Calculated properties

With DFT (PBE), we obtain for a neutral vacant Si site (Va$_{\mathrm{Si}}$) (next to 1 Mo, 5 Si and 4 W) in W$_{2}$MoSi$_{6}$ (space group Fmmm) (27-atom cell, from the pure elements) (remark: doubtful: it includes the strain energy of another functional's geometry) a defect formation energy of 2.68 eV.
Calculations on a neutral vacant Os site (Va$_{\mathrm{Os}}$) (6-fold site) in ZrOs$_{2}$ (space group P6$_{3}$/mmc) (36-atom cell, Os-rich) with DFT (PBE) yield a defect formation energy of 2.88 eV.
With DFT-LDA, we obtain for a neutral vacant Si site (Va$_{\mathrm{Si}}$) in willemite-II trisilicon tetranitride (28-atom cell, Si-rich) (remark: doubtful: it includes the strain energy of another functional's geometry) a defect formation energy of 11.30 eV.
With EAM (force field), we obtain for a neutral monovacancy (Va$_{\mathrm{Ta}}$) in bcc elemental tantalum (32-atom cell, from the pure elements) a defect formation energy of 2.80 eV. When Ta (Im-3m) is measured, the vacancy formation energy is 2.9 eV (by positron annihilation).